DFT results

Crystal	Symmetry	System	Theory	Remark	Result	measured
tetragonal LiAl3As2Te2	#115	-	HSE06	-	calculated least direct gap 2.13 eV; calculated band gap with spin-orbit coupling 1.96 eV	-
monoclinic Zr5N2 (zirconium nitride)	#15	point defect H_{i}	r2SCAN	-	binding energy of one added H atom 0.82 eV; volume that one added H atom takes up 1.0 Å³; change of the cell's net moment with one H atom added 0.00 μB	-
Cd3N2	Ia-3	no spin	r2SCAN+rVV10	-	volume 15.7 Å³ per atom	-
ReCo7Pd24	Pm-3m	-	r2SCAN	-	volume 14.3 Å³ per atom	-
(11-23)-oriented rhombohedral Mg-Rh-Cu compound Mg2RhCu3 surface	#166	-	r2SCAN	-	surface energy 1.49 J/m²	-
(010)-oriented orthorhombic CuAsSe surface	#62	-	r2SCAN	-	surface energy 0.44 J/m²	-
tetragonal MgGeAs2	#122	point defect Li_{Mg}	a hydrogen-like model (on r2SCAN's band mass)	a hydrogen-like estimate	defect's deepest level, from the nearer band edge 0.03 eV; dopant acceptor level above the valence-band top 0.03 eV	-
(100)-oriented FeSi-type CrGe surface	-	-	PBEsol	-	surface energy 1.77 J/m²	-
tetragonal Ba4Sb2O	#107	-	HSE06	-	volume 36.5 Å³ per atom	Ba4Sb2O (I4/mmm): volume = 33.55 Å³/atom (diffraction)
triclinic BiCu8In4Al4Te15	#1	-	HSEsol	-	density 5.88 g/cm³; energy above competing phases 38 meV/atom	-
Sr3W2O9	C2/c	-	HSE06	-	calculated band gap 4.32 eV	-
monoclinic Li2Cu4S3 (lithium copper sulfide)	#12	(100) surface plane	r2SCAN	-	surface energy 0.41 J/m²	-
RuIr3	I4/mmm	-	r2SCAN	-	density 20.08 g/cm³; energy above competing phases 4 meV/atom; cohesive energy 6.93 eV/atom; states at Fermi level 0.83 per eV per atom	-
cubic Ta-Mn-Pt compound Ta3MnPt12	#229	-	r2SCAN	the magnetic order is undecided	largest atomic moment 4.33 μB; magnetisation 0.24 T; size of the spin polarisation at Fermi level 8 %; lead of parallel spins over the best other order 0.0 meV per magnetic atom	-
cubic Ti-Be compound TiBe	#221	-	r2SCAN+rVV10	-	calculated band gap 0.00 eV	-
MnCdBi	P4/nmm	-	r2SCAN	-	density 8.77 g/cm³; cohesive energy 2.18 eV/atom; states at Fermi level 0.45 per eV per atom	-
Ti2NbC3	P-3m1	(10-12) surface	the study of adsorption in HSE06+D4 (starting from r2SCAN's structures)	-	adsorption energy of H by HSE06+D4 -0.47 eV	-
ilmenite-type ZnSnO3	R-3	-	r2SCAN	-	electronic permittivity by r2SCAN 4.24	-
NdCu2Mn5O12	Immm	-	r2SCAN	4f moments left out	largest atomic moment 3.37 μB; magnetisation 0.95 T; size of the spin polarisation at Fermi level 100 %; lead of parallel spins over the best other order 22 meV per magnetic atom	-
rhombohedral CdAl4Sb4S	#160	-	r2SCAN	-	density 4.29 g/cm³; energy above competing phases 9 meV/atom; cohesive energy 3.24 eV/atom	-
(010)-oriented orthorhombic Sc-Re-Al compound ScReAl surface	#63	-	r2SCAN	-	surface energy 1.85 J/m²	-
(101)-oriented monoclinic ordered CuGaTe1.5S0.5 surface	#5	-	r2SCAN	on (101), C next to Ga, H to Ga and S	barrier to splitting adsorbed CH4 in r2SCAN 1.91 eV; barrier to splitting gaseous CH4 in r2SCAN 1.826 eV; transition-state energy for splitting CH4 in r2SCAN 1.83 eV	-
tetragonal Zr3GeO8	#121	-	HSE06	-	scattering efficiency of the strongest Raman line above 50 cm⁻¹ in HSE06 102.1 10⁻⁹ per cm and steradian; scattering efficiency of all the Raman lines above 50 cm⁻¹, longitudinal ones aside, in HSE06 460.1 10⁻⁹ per cm and steradian; share of the strongest Raman line in the spectrum's area, in HSE06 22 %; highest vibration at Γ, without the longitudinal shift, in HSE06 777 cm⁻¹	-
MnFe4Al	P-1	-	r2SCAN	-	density 6.79 g/cm³; energy above competing phases 55 meV/atom; cohesive energy 4.33 eV/atom; states at Fermi level 0.54 per eV per atom	-